crystal	space group	case	theory	remark	result	expt.
Cd4As2I3	Pa-3	-	r²SCANh	-	heat of formation -0.5 eV atom⁻¹	-
vacancy-ordered double perovskite Cs₂TeBr₆	Fm-3m, #225	-	rVV10	-	a-axis length 10.911 Å	a = 10.916 Å (single crystal, 293 K, single-crystal X-ray diffraction)
GdFeO3	Pnma	-	HSE06+D3	of the electrons alone, at long wavelengths	real part of the refractive index 2.26; double refraction 0.0397	-
PdAg₂O₂	Immm, #71	-	revPBE	-	volume per atom 15 Å³/atom	volume 13.56 Å³/atom (diffraction)
γ′-Ni3Al	Pm-3m	-	PBE0	-	volume per atom 11 Å³/atom	-
Pb5Ge3O11	P3	-	HSEsol	-	shear modulus (isotropic average) 23.1 GPa; Young's modulus of a randomly oriented polycrystal 57.5 GPa; effective isotropic Poisson ratio 0.242; C11 69.5 GPa; C12 25.9 GPa; C13 15.0 GPa	shear modulus 23.91 GPa (trigonal, single crystal, 298 K, Hill average of single-crystal constants, adiabatic, resonance), Poisson's ratio 0.248 (trigonal, single crystal, 298 K, Hill average of single-crystal constants, adiabatic, resonance), C11 67.8 GPa (298 K, ultrasonic pulse superposition), C12 25.2 GPa (298 K, ultrasonic pulse superposition), C13 18.9 GPa (298 K, ultrasonic)
half-Heusler NiDySb	-	at the r2SCAN geometry	B3LYP	4f levels left out	computed bandgap 0.9 eV	band gap 0.13 eV (quoted experiment)
MnB₄	P2₁/c, #14	-	BEEF-vdW	-	volume per atom 7 Å³/atom	MnB4 (C2/m): volume 7.33 Å³/atom (diffraction)